Calculations on hexagonal FeBC (P63mc) with PBE yield an average volume per atom of 8.0 A^3/atom.
Calculations on monoclinic SiGe (Pm) with PBE yield an average volume per atom of 22.1 A^3/atom.
Calculations on tetragonal GaAl2As3 (gallium aluminum arsenide) (I-4m2) (uniaxially strained by +1% along [001]) with PBEsol yield an average volume per atom of 22.9 A^3/atom.
Calculations on SnGeSi12 (R3m) with r2SCAN yield an average volume per atom of 21.2 A^3/atom.
With PBEsol, we obtain for orthorhombic SnCN2 (Ima2) an average volume per atom of 10.5 A^3/atom.
With rVV10, we obtain for trigonal MoSSe (P-3m1) an average volume per atom of 19.9 A^3/atom.
Calculations on orthorhombic Sn2GeSi (Pmm2) (uniaxially strained by -1.5% along [100]) with SevenNet-0 (machine-learned potential) (remark: doubtful: it relaxed to a cell whose proportions differ from the given one's by over 8%) yield an average volume per atom of 28.1 A^3/atom.
With r²SCAN+rVV10, we obtain for CdI2 (R-3m) an average volume per atom of 35.9 A^3/atom. When CdI2 (P3m1) is measured, the volume is 35.47 Å³/atom (diffraction).
With r2SCAN, we obtain for hexagonal In3ClBr2 (P-6m2) an average volume per atom of 34.5 A^3/atom.
With PBE, we obtain for monoclinic Cs3GaO3 (cesium gallium oxide) (C2/m) an average volume per atom of 24.3 A^3/atom.
Calculations on tetragonal Cd4SSe3 (P4/mmm) with vdW-DF-C09 yield an average volume per atom of 21.7 A^3/atom.
Calculations on CsCl-type LiHg with r²SCAN+D3(BJ) yield an average volume per atom of 17.4 A^3/atom. In the lab, it shows a volume of 17.76 Å³/atom (diffraction).
With LDA, we obtain for trigonal Se (P3121) an average volume per atom of 23.0 A^3/atom. When it is measured, the volume is 26.10 Å³/atom (diffraction).
With PBEsol, we obtain for orthorhombic PbBiFeTiO6 (Imm2) an average volume per atom of 13.1 A^3/atom.
With r2SCAN, we obtain for monoclinic Ti4TaW3C4 (titanium tantalum tungsten carbide) (Cm) ((001) plane strained biaxially by +3%) an average volume per atom of 13.2 A^3/atom.
With PET-OMAD-S (machine-learned potential), we obtain for orthorhombic HfSiO4 (Cmmm) an average volume per atom of 10.1 A^3/atom. When HfSiO4 (I41/amd) is measured, the volume is 10.73 Å³/atom (diffraction).
Calculations on CoAl2O4 (Fd-3m) with PET-OMat-S (machine-learned potential) yield an average volume per atom of 9.8 A^3/atom.
Calculations on tetragonal Li-Pt-Zn compound LiPt6Zn (P4/mmm) with PBEsol yield an average volume per atom of 14.2 A^3/atom.
With PBEsol, we obtain for tetragonal ScCuZr2O6 (scandium copper zirconium oxide) (I-42m) an average volume per atom of 12.3 A^3/atom.
With GFN1-xTB (tight binding), we obtain for trigonal SnSi7C8 (P3m1) an average volume per atom of 11.5 A^3/atom.
Calculations on BaNbS3 (P63/mmc) with PET-OMAD-S (machine-learned potential) yield an average volume per atom of 22.6 A^3/atom.
Calculations on tetragonal InGa3As4 (indium gallium arsenide) (P-4m2) with PET-OMat-S+D3(BJ) (machine-learned potential) yield an average volume per atom of 24.3 A^3/atom.
Calculations on rutile VO2 (P42/mnm) (+2.4% biaxial strain in the (001) plane) with SevenNet-0 (machine-learned potential) yield an average volume per atom of 10.6 A^3/atom. In experiments on unstrained VO2 (P42/mnm), the volume is 9.77 Å³/atom (diffraction).
With PBE, we obtain for monoclinic Ga3InO6 (gallium indium oxide) (Cm) an average volume per atom of 11.9 A^3/atom.